Calculated properties

formula  space group  case  theory  result  experiment
La₂NaS₃  P3̄m1, trigonal  -  DFT-r2SCAN  volume 25.5 Å³ per atom  -
TiNb3Se6  P6322  (0001) surface, slab: large  DFT-r2SCAN  adsorption energy of H by r2SCAN -0.32 eV  -
orthorhombic BaF₂  -  -  DFT-HSE06  calculated least direct gap 9.11 eV; calculated band gap with spin-orbit coupling 9.07 eV  BaF2 (Fm-3m): smallest direct gap 11.0 eV (far-UV reflectance), band gap 10.6 eV (probably a direct gap, at 298 K, by two-photon absorption)
Bi₂O₃  C2, monoclinic  (101̄)-oriented surface, slab: large  the study of adsorption in HSE06 (starting from r²SCAN's structures)  adsorption energy of OH by HSE06 1.87 eV  -
AsClGeS₃  P3̄, trigonal  -  HSE06+D3  net moment 0.00 μB per atom  -
O₄₉Te₂₄  P1, triclinic  -  DFT-HSE06  calculated band gap 3.99 eV  -
H₄LiY  Pban, orthorhombic  -  DFT-r2SCAN  volume 10.9 Å³ per atom  -
monoclinic Ba₂O₄Ti  -  H interstitial  r²SCAN, against HSE06's band edges  defect's donor level, below the conduction-band bottom 1.93 eV; defect's acceptor level, above the valence-band top 3.80 eV; defect's deepest level, from the nearer band edge 1.93 eV; formation energy of interstitial H⁺ at the valence-band top, from H2 gas -2.16 eV  -